We ran DFT (LDA) on LiCa2LaTi4O12 (space group I4/mmm) (at 4 GPa) and found that its unit cell dimension a is 5.363 angstrom, its unit-cell parameter c is 15.18 angstrom, its density ρ is 4.636 g cm⁻³, its mean NN distance is 2.046 angstrom, its shortest bond length from Li to its first coordination sphere is 2.682 angstrom and its maximum first-shell Li–neighbour separation r_max is 2.731 angstrom. When Ni₃CoGe₂Si₂ (space group P4mm) is calculated with DFT (PBEsol), the unit cell dimension a is 4.481 angstrom, the unit-cell parameter c is 4.756 angstrom, the density ρ is 7.590 g cm⁻³ and the mean NN distance is 2.351 angstrom. When Ge (space group P4₃2₁2) is calculated with DFT (PBE), the unit cell dimension a is 6.025 angstrom, the unit-cell parameter c is 7.123 angstrom, the density ρ is 5.597 g cm⁻³, the mean NN distance is 2.521 angstrom and the shortest Ge nearest-neighbor distance is 2.521 angstrom. In experiments on Ge (P43212), a = 5.93, c = 6.98 Å (γ-Ge, tetragonal, decompressed from β-Ge) and the density is 5880 kg/m³ (γ, tP12, metastable, decompressed from high pressure). We ran PBE+D3(BJ) on TiZrSe₄ (space group P2/m) ((100) plane strained biaxially by -0.5%) and found that its unit cell dimension a is 5.940 angstrom, its unit-cell edge length b is 3.595 angstrom, its unit-cell parameter c is 6.234 angstrom, its density ρ is 5.676 g cm⁻³, its mean NN distance is 2.583 angstrom and its shortest bond length from Se to its first coordination sphere is 2.566 angstrom. When a two-dimensional crystal of TiHfSe₂Te₂ is calculated with DFT (PBE), the unit cell dimension a is 3.762 angstrom, the unit-cell edge length b is 6.536 angstrom, the mean NN distance is 2.670 angstrom, the out-of-plane distance between the outermost atoms is 3.355 angstrom, the shortest bond length from Se to its first coordination sphere is 2.575 angstrom and the maximum first-shell Se–neighbour separation r_max is 2.645 angstrom. We ran DFT (PBE) on AlZrB₄ (space group Pmmm) and found that its unit cell dimension a is 3.112 angstrom, its unit-cell edge length b is 3.422 angstrom, its unit-cell parameter c is 5.322 angstrom, its density ρ is 4.730 g cm⁻³ and its mean NN distance is 1.990 angstrom. When Mo₃NbSe₈ (space group Pmm2) ((001) plane strained biaxially by -1.5%) is calculated with r2SCAN+D3(BJ), the unit cell dimension a is 3.294 angstrom, the unit-cell edge length b is 12.67 angstrom, the unit-cell parameter c is 5.824 angstrom, the density ρ is 6.919 g cm⁻³, the mean NN distance is 2.529 angstrom and the shortest bond length from Mo to its first coordination sphere is 2.524 angstrom. When Co₈Nb₃Ta (space group R3m) ((0001) plane strained biaxially by -2%) is calculated with DFT (PBE), the unit cell dimension a is 4.657 angstrom, the unit-cell parameter c is 23.61 angstrom, the density ρ is 10.46 g cm⁻³, the mean NN distance is 2.469 angstrom, the shortest bond length from Ta to its first coordination sphere is 2.735 angstrom and the maximum first-shell Ta–neighbour separation r_max is 2.922 angstrom. When ZnSiN₂ (space group R3m) ((0001) plane strained biaxially by -0.8%) is calculated with DFT (PBEsol), the unit cell dimension a is 3.034 angstrom, the unit-cell parameter c is 15.56 angstrom, the density ρ is 4.879 g cm⁻³, the mean NN distance is 1.774 angstrom, the shortest bond length from N to its first coordination sphere is 1.651 angstrom and the maximum first-shell N–neighbour separation r_max is 2.089 angstrom. When Cs3Bi (space group Fm-3m) (at 2 GPa) is calculated with DFT (LDA), the unit cell dimension a is 8.616 angstrom, the density ρ is 6.312 g cm⁻³, the mean NN distance is 3.731 angstrom and the avg. NN distance at the Bi site (8 neighbors) is 3.731 angstrom. Measurements on Cs3Bi (phase not stated) at ambient pressure find a density of 5 g/cm³ (X-ray density). When HgSnPb₂Te₄ (space group P4/mmm) ((110) plane strained biaxially by +4.5%) is calculated with DFT (PBEsol), the unit cell dimension a is 4.509 angstrom, the unit-cell parameter c is 13.28 angstrom, the density ρ is 7.665 g cm⁻³, the mean NN distance is 3.098 angstrom, the shortest bond length from Hg to its first coordination sphere is 3.094 angstrom and the maximum first-shell Hg–neighbour separation r_max is 3.482 angstrom. We ran DFT (PBE) on InNaClI (space group R3m) (pressurized to 2 GPa) and found that its unit cell dimension a is 4.306 angstrom, its unit-cell parameter c is 22.65 angstrom, its density ρ is 4.111 g cm⁻³, its mean NN distance is 3.001 angstrom and its avg. NN distance at the In site (6 neighbors) is 3.276 angstrom. When Hf₂CoO₅ (space group Cmcm) is calculated with PBE+U, the unit cell dimension a is 3.974 angstrom, the unit-cell edge length b is 10.35 angstrom and the unit-cell parameter c is 10.52 angstrom. We ran DFT (PBEsol) on TiAl (space group P-6m2) (at 4 GPa) and found that its unit cell dimension a is 2.809 angstrom, its unit-cell parameter c is 4.579 angstrom, its density ρ is 3.971 g cm⁻³, its mean NN distance is 2.806 angstrom, its shortest bond length from Ti to its first coordination sphere is 2.806 angstrom and its maximum first-shell Ti–neighbour separation r_max is 2.809 angstrom. Experimentally, TiAl (P4/mmm) at ambient pressure has a density of 3.8 g/cm³. When Chevrel-phase PbMo₆S₈ is calculated with DFT (PBEsol), the unit cell dimension a is 9.088 angstrom, the unit-cell parameter c is 11.45 angstrom, the density ρ is 6.323 g cm⁻³ and the mean NN distance is 2.421 angstrom. In the lab, it shows a = 9.2, c = 11.43 Å (rhombohedral, hexagonal axes) and a density of 6.18 g/cm³ (Chevrel). When WBi₂O₆ (space group Aea2) is calculated with DFT (PBEsol), the unit cell dimension a is 5.468 angstrom, the unit-cell edge length b is 16.55 angstrom, the unit-cell parameter c is 5.471 angstrom, the density ρ is 9.363 g cm⁻³ and the mean NN distance is 2.001 angstrom. Experimentally, WBi2O6 (Aea2) has a = 5.461 Å (nanostructure, powder XRD, on the paper's own axes). Experimentally, WBi2O6 (Pca21) has a density of 9.5 g/cm³. When Mn₃AsF₁₂ (space group Im3̄m) is calculated with PBE+U, the unit cell dimension a is 8.026 angstrom. We ran DFT (PBE) on PdNi3Ge4 (space group Pm) and found that its unit cell dimension a is 5.506 angstrom, its unit-cell edge length b is 3.517 angstrom, its unit-cell parameter c is 5.981 angstrom, its density ρ is 8.216 g cm⁻³, its mean NN distance is 2.396 angstrom and its cell angle beta (conventional cell) is 90.22 deg. We ran DFT (PBEsol) on VP₂O₇ (space group P2₁/c) ((001) plane strained biaxially by -1.6%) and found that its unit cell dimension a is 8.535 angstrom, its unit-cell edge length b is 5.051 angstrom, its unit-cell parameter c is 13.13 angstrom, its density ρ is 2.938 g cm⁻³, its mean NN distance is 1.562 angstrom and its shortest bond length from O to its first coordination sphere is 1.510 angstrom. We ran DFT (PBEsol) on Fe₄TaSc (space group P6̄m2) (spin-polarized, FM) and found that its unit cell dimension a is 4.784 angstrom, its unit-cell parameter c is 7.806 angstrom, its density ρ is 9.644 g cm⁻³ and its mean NN distance is 2.515 angstrom. We ran DFT (PBEsol) on Al₃Ni₂Co (space group P4/mmm) ((001) plane strained biaxially by -1%) and found that its unit cell dimension a is 2.829 angstrom, its unit-cell parameter c is 17.39 angstrom, its density ρ is 6.140 g cm⁻³, its mean NN distance is 2.466 angstrom, its shortest bond length from Al to its first coordination sphere is 2.457 angstrom and its maximum first-shell Al–neighbour separation r_max is 2.928 angstrom. When MnV₃NbTa (space group R3m) ((0001) plane strained biaxially by +1%) is calculated with DFT (PBE), the unit cell dimension a is 5.093 angstrom, the unit-cell parameter c is 11.88 angstrom, the density ρ is 8.993 g cm⁻³, the mean NN distance is 2.601 angstrom, the shortest bond length from Nb to its first coordination sphere is 2.875 angstrom and the maximum first-shell Nb–neighbour separation r_max is 3.101 angstrom. We ran DFT (PBEsol) on willemite-II Si₃N₄ (space group I4̄3d) (pressurized to 3 GPa) and found that its unit cell dimension a is 6.432 angstrom, its density ρ is 3.501 g cm⁻³, its mean NN distance is 1.742 angstrom, its shortest bond length from N to its first coordination sphere is 1.742 angstrom, its maximum first-shell N–neighbour separation r_max is 1.742 angstrom and its dilatation ΔV/V is -1.128 %. In the lab, Si3N4 (phase not stated) at ambient pressure shows a density of 3.2 g/cm³ (fiber). We ran DFT (PBE) on SiSn (space group Pmma) ((001) plane strained biaxially by -1.5%) and found that its unit cell dimension a is 4.147 angstrom, its unit-cell edge length b is 4.236 angstrom, its unit-cell parameter c is 6.200 angstrom, its density ρ is 4.476 g cm⁻³, its mean NN distance is 2.524 angstrom and its shortest bond length from Sn to its first coordination sphere is 2.611 angstrom. We ran PBE+D3(BJ) on MoSnS₄ (space group Cm) and found that its unit cell dimension a is 11.44 angstrom, its unit-cell edge length b is 3.354 angstrom, its unit-cell parameter c is 6.242 angstrom, its density ρ is 4.836 g cm⁻³, its mean NN distance is 2.440 angstrom and its cell angle beta (conventional cell) is 100.4 deg. When HFeO₂ (space group P1̄) (pressurized to 4 GPa) is calculated with DFT (PBEsol), the unit cell dimension a is 3.051 angstrom, the unit-cell edge length b is 3.748 angstrom, the unit-cell parameter c is 6.095 angstrom, the density ρ is 4.373 g cm⁻³, the mean NN distance is 1.558 angstrom and the shortest bond length from H to its first coordination sphere is 1.200 angstrom. As measured, HFeO2 (goethite, Pnma) at ambient pressure has a density of 4.37 g/cm³ (from specific gravity). We ran DFT (PBE) on delafossite InCuO₂ (space group R3̄m) ((101̄0) plane strained biaxially by -1.6%) and found that its unit cell dimension a is 3.388 angstrom, its unit-cell parameter c is 17.24 angstrom, its density ρ is 6.216 g cm⁻³, its mean NN distance is 1.922 angstrom, its shortest bond length from In to its first coordination sphere is 2.192 angstrom and its maximum first-shell In–neighbour separation r_max is 2.222 angstrom. In the lab, unstrained InCuO2 (3-layer polytype, R-3m) shows a = 3.29, c = 17.39 Å (powder). When TiHfSi₄ (space group Amm2) (ε_[100] = +1%, uniaxial) is calculated with DFT (PBEsol), the unit cell dimension a is 3.633 angstrom, the unit-cell edge length b is 3.572 angstrom, the unit-cell parameter c is 13.86 angstrom, the density ρ is 6.255 g cm⁻³, the mean NN distance is 2.529 angstrom and the shortest bond length from Hf to its first coordination sphere is 2.660 angstrom. When Co3Cd3Al7 (space group P63/mmc) is calculated with DFT (PBE), the unit cell dimension a is 7.907 angstrom and the unit-cell parameter c is 7.613 angstrom. We ran DFT (PBE) on YLuAl2O6 (space group P-3m1) and found that its unit cell dimension a is 3.430 angstrom, its unit-cell parameter c is 11.48 angstrom, its density ρ is 5.873 g cm⁻³ and its mean NN distance is 1.941 angstrom. When NiCoFe₂ (space group P4mm) is calculated with DFT (PBEsol), the unit cell dimension a is 2.883 angstrom, the unit-cell parameter c is 15.82 angstrom, the density ρ is 8.685 g cm⁻³, the mean NN distance is 2.424 angstrom, the shortest bond length from Fe to its first coordination sphere is 2.411 angstrom and the maximum first-shell Fe–neighbour separation r_max is 2.883 angstrom. We ran DFT (PBEsol) on Zr₂HfN₃ (space group P3̄m1) and found that its unit cell dimension a is 3.201 angstrom, its unit-cell parameter c is 7.877 angstrom, its density ρ is 9.574 g cm⁻³ and its mean NN distance is 2.251 angstrom.